First-principles data

At the r2SCAN level, MgAuAs [P63mc, no. 186] shows a heat of formation of -0.4 eV atom⁻¹.
According to HSE06, KLa2NbO6 [C2/m, no. 12] (+3% biaxial strain in the (010) plane) has a calculated E_g (direct) of 5.215 eV, a total energy per atom referenced to zero strain of 15.38 meV atom⁻¹ and an average in-plane stress (tensile positive) of 4.750 GPa.
According to PET-OMAD-S (machine-learned potential), AuPd4In [P3m1, no. 156] (remark: without LO-TO splitting) has a maximum zone-center phonon frequency (no LO-TO splitting) of 224 cm⁻¹.
According to M06-SX, Sr2In2O5 [C2/m, no. 12] has a calculated energy gap of 3.3 eV.
According to LDA, MgTlAsCl6 [P312, no. 149] (remark: without LO-TO splitting) has a maximum zone-center phonon frequency (no LO-TO splitting) of 323 cm⁻¹.
According to LDA, KTlO [R-3m] has an average electron effective mass of 0.27 m0.
At the PBEsol level, ordered In0.2Al0.8N [I-4, no. 82] shows a compression modulus of 187 GPa.
At the r2SCAN+D4 level, 2H-SiC shows a frequency of the lowest Γ-point optical mode (negative values denote imaginary frequencies) of 270.6 cm⁻¹, an average high-frequency dielectric constant of 6.569, an orientationally averaged refractive index in the long-wavelength limit of 2.563 and a refractive index difference n_e − n_o of 0.066. In experiments on it, the electronic permittivity is 6.51 (in the basal plane, long-wavelength limit of Cauchy fit to measured indices) and the refractive index is 2.6686 (2H, at 500 nm). In experiments on SiC (phase not stated), the size of the birefringence is 0.043 (visible).